DFT results

zinc-blende CdSe, (1 1 0) facet, 6.6-Å-thick slab by r2SCAN => surface energy 0.4 J/m²
scheelite-type PbWO4 [I41/a], (001) surface, 6.0 Å film by SevenNet-0 (machine-learned potential) => surface energy 0.2 J/m²
InAlN2 [I-42d], (110) surface, 6.6 Å film by LDA => electron affinity 4.6 eV
SnGeSi4 [P3m1], (11-20) surface, 4.0 Å film, hydrogen-capped by r2SCAN => distance between the film's outermost nuclei other than H 2.175 Å, shortest distance between two atoms other than H 2.339 Å
In3Al2As4Sb [Cm, monoclinic], (0 1 0) facet, 6.4-Å-thick slab by PBEsol => surface energy 0.6 J/m²
CaPd2As2 [I4/mmm, tetragonal] by r2SCAN+rVV10 => theoretical band gap 0.0 eV; vs experimental value: band gap = 0 eV (ThCr2Si2 type, collapsed tetragonal, a metal, no gap)
AgAuCd2Sb2 [P-4m2, tetragonal] by PBE (remark: doubtful) => density of states within about 0.4 eV of the Fermi level 0.345 states/eV per atom
CeCo2Si2 [I4/mmm, tetragonal], (1 0 0) facet, 5.8-Å-thick slab by PBE => work function 3.9 eV
Ge6Si [P1, triclinic], Sb atom occupying a Ge lattice site (SbGe) (site 1 of 12), 1-in-24 replacement by PBEsol => theoretical gap between filled and empty levels 0.000 eV
trigonal BaSi2 [P-3m1], (11-20) surface, 8.1 Å film by PBEsol => mean distance to the nearest neighbour 2.733 Å, distance between the film's outermost nuclei 6.683 Å, shortest distance between two atoms 2.357 Å
WMoSe4 [Pmmn, orthorhombic] by r2SCAN+D3(BJ)-ATM => volume 21 Å³ per atom
HfO2 [Pca21, orthorhombic], (1 0 0) facet, 10.4-Å-thick slab by PW91 (remark: doubtful: it includes the strain energy of another functional's geometry) => surface energy 1.3 J/m²
Pt2GeSi [P21/m, monoclinic], (0 1 0) facet, 5.5-Å-thick slab by PBEsol => work function 4.8 eV
Si4C3Ge [I-42m, tetragonal] by PBE => lattice constant a 4.707 Å, lattice constant c 9.278 Å
InGaNAs [R3m, rhombohedral], neutral interstitial N (N_i), -1% biaxial epitaxial strain on (0001) (ordered-phase indexing), 28-atom simulation cell by PBE => largest shift of a host atom 1.352 Å
ZrGeTe [P4/nmm], (100) surface, 11.6 Å film by LDA (remark: doubtful: it includes the strain energy of another functional's geometry) => surface energy 1.4 J/m²
GeSi2 [P3m1, trigonal], As atom occupying a Si lattice site (AsSi) (next to 4 Si), 1-in-16 replacement by LDA (remark: doubtful: the moment doesn't fit the electron count, so bands are partly filled on this k-mesh) => theoretical gap between filled and empty levels 0.000 eV
In2Ga2STe3 [P3m1], Zn substituting for In (next to 1 In and 3 Te), 1 in 8 by HSE06 => theoretical widest gap near the Fermi level 1.020 eV, theoretical gap between filled and empty levels 0.000 eV
MgHfN2 [I-42d, tetragonal], (1 1 0) facet, 6.9-Å-thick slab by PBE => electron affinity 2.7 eV
GeSiO4 [Cmmm] by HSE06@PBE => theoretical smallest direct gap 5.126 eV
post-perovskite CaRhO3, N atom occupying an O lattice site (NO) (4-fold site), doped with 8.33% nitrogen by r2SCAN => lattice constant a 3.118 Å, lattice constant b 9.825 Å, lattice constant c 7.274 Å, mean distance from the doped site to its 2 nearest neighbours 1.798 Å, change in volume per atom -0.056 %
chalcopyrite ZnSnP2 [I-42d, tetragonal], (1 1 0) facet, 4.0-Å-thick slab by HSE06@PBE => ionization energy 5.8 eV; vs experimental value: ZnSnP2 (I-42d): ionisation energy = 5.2 eV
MgZnO2 [P-6m2] by HSE06 => theoretical widest gap near the Fermi level 2.967 eV, theoretical gap between filled and empty levels 2.967 eV; vs experimental value: Mg0.5Zn0.5O (alloy): band gap = 4.5 eV (film, metastable solid solution)
Sn3PbSe4 [Pm-3m, cubic], Cu atom occupying a Sn lattice site (CuSn), 1-in-12 replacement by PET-OMat-S (machine-learned potential) => substitution energy 1.4 eV
Ge11Si [P1], neutral Ge vacancy (site 11 of 11), 24-atom cell by PBE => mean outward shift of the defect site's first shell of neighbours -0.160 Å, largest shift of a host atom 0.237 Å
Sc2TiSiO7 [Cm] by PBEsol => energy of mixing from Sc2Si2O7 and Sc2Ti2O7 in the C2/m structure 6.398 meV/atom
LuY2Ni3Sb3 [P3m1, trigonal] by PBE => elastic constant C33 159.4 GPa, elastic constant C44 63.60 GPa, Poisson's ratio (Hill average) 0.243, longitudinal speed of sound in a polycrystal 4.663 km/s, transverse speed of sound in a polycrystal 2.716 km/s, elastic Debye temperature 324.4 K
In2Ga3N5 [C2], neutral N vacancy (site 2 of 3), 30-atom cell, from the pure elements by PBE (remark: doubtful: it includes the strain energy of another functional's geometry) => formation energy 2.1 eV
YSc2Al2N5 [C2/m, monoclinic], neutral H at an interstitial site (H_i), 30 atoms per supercell, pure elements as reference by r2SCAN (remark: doubtful: it includes the strain energy of another functional's geometry) => formation energy 2.4 eV
SnCSi6 [R3m, rhombohedral] by SevenNet-l3i5 (machine-learned potential) => volume 19 Å³ per atom
NaLi3S2 [Fd-3m, cubic], Zn atom occupying a Na lattice site (ZnNa), 1-in-4 replacement by r2SCAN => lattice constant a 11.75 Å
BeZn3O4 [I-42m, tetragonal], neutral O monovacancy (VO), 32 atoms per supercell, pure elements as reference by PBEsol => formation energy 3.9 eV